HSE06+D3(BJ) predicts that HfPtSSe3 [Pm] has a calculated electronic band gap of 0.63 eV.
HSE06 predicts that Rb2Na2HgAs2 [No. 166] has a calculated electronic band gap of 1.17 eV.
When MgTe (phase not stated) is measured, the band gap is 3.5 eV (approximate value). PBEsol predicts that rock-salt MgTe has a calculated electronic band gap of 0.38 eV.
GW (G₀W₀@r²SCAN) gives MgGa2SiN4 [No. 121] a calculated electronic band gap of 4.52 eV.
PBEsol predicts that KCuO [No. 139] (biaxially strained by +1.5% in the (001) plane) has a calculated electronic band gap of 1.17 eV.
HSE06 predicts that AlBN2 [No. 26] has a calculated electronic band gap of 5.55 eV.
HSE06 gives Ba3Ti2S7 [No. 139] (under 1 GPa pressure) (remark: doubtful) a calculated electronic band gap of 0.60 eV.
HSE03 predicts that Cu4AgAl5 [P4/mmm] has a calculated electronic band gap of 0.00 eV.
GW (G₀W₀@r²SCAN) predicts that TiSn2S3Se3 [No. 156] has a calculated electronic band gap of 1.14 eV.
HSE06 predicts that RhNiCu2 [No. 25] has a calculated electronic band gap of 0.00 eV.
Measurements on unstrained ZnGeP2 (I-42d) find a band gap of 2.0 eV (single crystal, absorption edge and electroreflectance). HSE06 predicts that ZnGeP2 [No. 115] (biaxially strained by +3% in the (001) plane) has a calculated electronic band gap of 0.71 eV.
r2SCAN predicts that KNa2POS3 [No. 8] (under 1.5 GPa pressure) has a calculated electronic band gap of 3.54 eV.
TASK gives AlRuPdIn [F-43m] a calculated electronic band gap of 0.00 eV.
r2SCAN predicts that Zr2GaN [R3m] has a calculated electronic band gap of 0.00 eV.
Measurements on BaSe3 (P-421m) find a band gap of 1.6 eV (powder, optical absorption edge). LDA gives BaSe3 [No. 113] a calculated electronic band gap of 0.84 eV.
HSE03 gives Ba2Sb [No. 139] (uniaxially strained by -0.5% along [110]) a calculated electronic band gap of 0.00 eV.